Calculated properties

| crystal | space group | experimental value | theory | bulk modulus [GPa] |
|---|---|---|---|---|
| monoclinic ZnC4N2H4I2 | #11 | - | r2SCAN+rVV10 | 12 |
| tetragonal RuYSi3 | #107 | - | r2SCAN | 130 |
| orthorhombic Sr7Ge6 | #62 | - | r2SCAN | 37 |
| Sc4InAlN2 | P-6m2 | - | r2SCAN | 111 |
| Ca3Ru4Ga4 | I-43m | - | r2SCAN | 98 |
| tetragonal In3Hf2 | #83 | - | r2SCAN | 99 |
| erbium dititanate pyrochlore | - | bulk modulus 220 GPa (cubic pyrochlore, powder, high-pressure XRD equation of state) | r2SCAN | 211 |
| Sc6Pt5Ga | P2/m | - | r2SCAN | 132 |
| orthorhombic Sn2In3Mg3 | #47 | - | r2SCAN | 47 |
| orthorhombic PdGe2 | #58 | - | r2SCAN | 113 |
| trigonal WInLaO6 | #163 | - | r2SCAN | 133 |
| tetragonal SnGaAgSe4 | #82 | - | r2SCAN+rVV10 | 35 |
| Sc2CrInC | P4/mmm | - | r2SCAN | 107 |
| hexagonal Zn2Rh3Sr | #191 | - | r2SCAN | 127 |
| Pt5GaSb | P4/mmm | - | r2SCAN | 203 |
| SrMnRhO6 | P312 | - | r2SCAN | 107 |